1. MgPt2Zn2 (C2/m): r²SCAN average volume per atom 14.8 Å^3/atom
2. ordered CoSe1.5S0.5 (C2/m): r2SCAN+rVV10 average volume per atom 17.1 Å^3/atom
3. La2Ni7 (P63/mmc): r²SCAN average volume per atom 14.7 Å^3/atom; vs observed: volume = 15.21 Å³/atom (diffraction)
4. NaAc3Co2O9 (P321): r2SCAN+U average volume per atom 12.2 Å^3/atom
5. Cu2AlBS4 (I-4): r²SCAN average volume per atom 16.1 Å^3/atom
6. RbCuO (I4/mmm): r²SCAN average volume per atom 21.8 Å^3/atom; vs observed: volume = 22.04 Å³/atom (diffraction)
7. Ca3Ir2Ge4 (C2/m): r²SCAN average volume per atom 20.7 Å^3/atom
8. Ag2TiF7 (C2/c): r²SCAN average volume per atom 12.8 Å^3/atom
9. C7H7NO6Sr (P-1): r2SCAN+rVV10 average volume per atom 10.1 Å^3/atom; vs observed: volume = 10.44 Å³/atom (293 K, diffraction)
10. FePd12In3 (P4/mmm): r²SCAN average volume per atom 15.6 Å^3/atom
11. Ho5In3 (I4/mcm): r²SCAN average volume per atom 27.5 Å^3/atom
12. Ru2PdGa4 (I4/mmm): r²SCAN average volume per atom 15.1 Å^3/atom
13. TlCrPuO6 (P-31c): r2SCAN+U average volume per atom 12.8 Å^3/atom
14. In (Cmce): r²SCAN average volume per atom 28.9 Å^3/atom; vs observed: In (I4/mmm): volume = 26.02 Å³/atom (diffraction)
15. TaRhGa2 (P4/mmm): r²SCAN average volume per atom 14.9 Å^3/atom
16. K2WBr6 (I4/m): r2SCAN+U+rVV10 average volume per atom 30.6 Å^3/atom
17. GaPaSnO6 (P-31c): r²SCAN average volume per atom 12.3 Å^3/atom
18. YPd2AgGa2 (P-3m1): r²SCAN average volume per atom 17.9 Å^3/atom
19. Hf2Ni2Zn (P4/mbm): r²SCAN average volume per atom 15.6 Å^3/atom
20. TiV3Te8 (R-3m): r2SCAN+rVV10 average volume per atom 27.0 Å^3/atom
21. AuTe2Se (C2/m): r2SCAN+rVV10 average volume per atom 25.2 Å^3/atom
22. RbTl2TaSe4 (I-42m): r2SCAN+rVV10 average volume per atom 31.8 Å^3/atom
23. Rb2ZnNp3O12 (C2/m): r2SCAN+U average volume per atom 17.3 Å^3/atom
24. Fe2Co3 (R-3m): r²SCAN average volume per atom 11.3 Å^3/atom